First-principles data

* FeNi (C2/m), -1.5% uniaxial strain along [010]: PW91 net magnetization 1.58 Bohr magnetons per atom [observed: unstrained Fe0.5Ni0.5 (alloy, Fm-3m): saturation moment per atom 1.65 μB (magnetisation)]
* PbFe2BaO6 (P4/mmm): r2SCAN net magnetization 0.79 Bohr magnetons per atom
* Al2IrCo (P4/mmm): optB86b-vdW net magnetization 0.06 Bohr magnetons per atom
* MnEuSb2 (I4/mmm): PBE (remark: not the ground state) net magnetization 2.62 Bohr magnetons per atom
* LaBiFe2O6 (R3), +1.6% biaxial strain in the (0001) plane: LDA net magnetization 0.70 Bohr magnetons per atom
* CoRhMoAl (Pmmm), at 7.5 GPa: r2SCAN net magnetization 0.59 Bohr magnetons per atom
* Ti2NiCoO6 (R3), +3.6% uniaxial strain along [0001], other dimensions held: PBEsol (remark: not the ground state) net magnetization 0.50 Bohr magnetons per atom
* BiNiCa (Pnma): PBE net magnetization 0.00 Bohr magnetons per atom
* CrVO4 (P-421m), -2.4% biaxial strain in the (100) plane: PBE net magnetization 0.50 Bohr magnetons per atom
* CoAgLa4O8 (Cmmm): r2SCAN net magnetization 0.00 Bohr magnetons per atom
* Mn3CrTe4 (C2/m): LDA net magnetization 0.04 Bohr magnetons per atom
* CrTi2N3 (C2/c): PBE net magnetization 0.32 Bohr magnetons per atom
* PdCo4Fe5 (P4/mmm): PBEsol net magnetization 2.13 Bohr magnetons per atom
* Fe3Sr4F14 (P-62m): r2SCAN net magnetization 0.57 Bohr magnetons per atom
* V4YSi2 (P4_2/mnm): PBE net magnetization 0.00 Bohr magnetons per atom
* ordered Ba0.2Sr0.8VO3 (P4/mmm): r2SCAN net magnetization 0.20 Bohr magnetons per atom
* Fe3Mn (P4/mmm): PBEsol net magnetization 1.81 Bohr magnetons per atom
* Ni6PtMn (P4/mmm), +1% uniaxial strain along [110]: PBEsol net magnetization 0.83 Bohr magnetons per atom
* MnCoFe2 (R3m), -1.5% biaxial strain in the (0001) plane, other dimensions held: PBEsol (remark: doubtful) net magnetization 0.85 Bohr magnetons per atom
* CaCu5-type lanthanum pentanickel: r2SCAN net magnetization 0.29 Bohr magnetons per atom
* VWSe4 (Cmmm): LDA net magnetization 0.06 Bohr magnetons per atom
* Fe2MoB4 (Immm), -1.5% uniaxial strain along [001]: PBEsol net magnetization 0.19 Bohr magnetons per atom
* Pd3Co5Si2Ge2 (Pmm2): PBE net magnetization 0.15 Bohr magnetons per atom
* Rb2KFe2O4 (Cmcm): r2SCAN net magnetization 0.11 Bohr magnetons per atom
* β-manganese dioxide (P4_2/mnm), -1% biaxial strain in the (001) plane: HSE06 net magnetization 0.00 Bohr magnetons per atom
* ZnMnCdTe3 (Imm2): r2SCAN net magnetization 0.83 Bohr magnetons per atom
* rhombohedral bismuth ferrite (R3c): TPSS net magnetization 0.00 Bohr magnetons per atom [observed: BiFeO3 (perovskite): saturation moment per atom 0.01 μB (in a saturating field, 5 K, weak ferromagnetism of canted antiferromagnet, epitaxial film, SQUID magnetometry)]
* Sr2MoCrO6 (P-1): PBE+U net magnetization 0.20 Bohr magnetons per atom
* Fe3Si (Fm-3m): PBEsol net magnetization 1.24 Bohr magnetons per atom [observed: saturation moment per atom 1.27 μB (D0_3, 6.5 K, bulk, prepared at 800 C)]
* nickel phosphorus trisulfide (NiPS3) (C2/m): PBE+D2 net magnetization 0.00 Bohr magnetons per atom
* Ni4PdPtFe2 (Pmmm): PBE net magnetization 1.18 Bohr magnetons per atom
* manganese selenide (MnSe) (I-4m2), -2% biaxial strain in the (110) plane: LDA net magnetization 0.00 Bohr magnetons per atom